Calculated properties

| formula | symmetry | system | experiment | method | remark | result |
|---|---|---|---|---|---|---|
| TiMnZnPb | #25 | - | - | DFT-PBEsol | - | density of states N(E) averaged over approximately EF ± 0.2 eV 0.832 states/eV per atom; spin polarization around the Fermi energy 4.28 %; maximum local spin moment 3.008 μ_B |
| TaSi₅C₆ | #156 | B-for-C substitution (site 3 of 6), 1 out of 24 | - | DFT-PBE | - | density of states N(E) averaged over approximately EF ± 0.4 eV 0.207 states/eV per atom |
| fcc Ir | Fm-3m | (111) surface, 8.9 Å film | work function = 5.79 eV ((111) face, monochromatic two-photon photoemission) | DFT-PBE | - | work function φ 5.49 eV |
| TlBS₃ | #14 | (010) surface plane, 17.6-Å-thick slab | - | DFT-PBEsol | - | E_vac − E_CBM 3.05 eV |
| TlGaAl₂ | #10 | - | - | DFT-PBEsol | doubtful | formation energy referenced to the R3̄m phases of GaAl and TlAl 62.60 meV per atom |
| BiSbTe₃ | #12 | nanosheet, 2 layers thick | - | PBE+D3(BJ) | - | directionally averaged hole effective mass (harmonic mean) 0.213 mₑ |
| B₆P₅N | #157 | - | - | DFT-PBE | - | formation energy -0.37 eV per atom |
| MgZn₃O₄ | #38 | - | - | DFT-PBE | - | maximum phonon frequency at Γ (simulation cell) 560.1 cm^-1; formation energy referenced to the P42/mnm phases of ZnO and MgO -4.572 meV per atom |
| NaS2 | I-42d | neutral S vacancy (2-fold site), 24-atom cell | - | HSE06@PBE | - | calculated width of the largest electronic gap close to EF 2.430 eV; calculated HOMO-LUMO energy gap ΔEHL 2.430 eV |
| Mo | - | slab cut parallel to the (111) plane, thickness ~13 Å, Nb replacing the outermost Mo atoms | - | WC | - | density of states N(E) averaged over approximately EF ± 0.2 eV 0.943 states/eV per atom |
| Mn₁₂Si₃Ge | #221 | - | - | DFT-PBEsol | doubtful | formation energy -0.33 eV per atom |
| TaWN₂ | #187 | (112̄0) surface plane, 7.2-Å-thick slab | - | DFT (r2SCAN) | - | work function φ 4.67 eV |
| Mg₃Ru₂ | #213 | - | - | MACE-MPA-0 (machine-learned potential) | - | formation energy -0.10 eV per atom |
| PbTiO₃ | #99 | neutral Pb vacancy defect, 30-atom cell, μi = μi(pure element) | - | PET-OMAD-S+D3(BJ) (machine-learned potential) | - | formation enthalpy 4.72 eV |
| K₃NaAg₈S₆ | #8 | - | - | DFT (r2SCAN) | - | calculated bandgap 0.35 eV |
| 2H-LiNbS2 | P63/mmc | (11-20) surface, 8.3 Å film | - | DFT-PBEsol | - | E_vac − E_CBM 4.06 eV |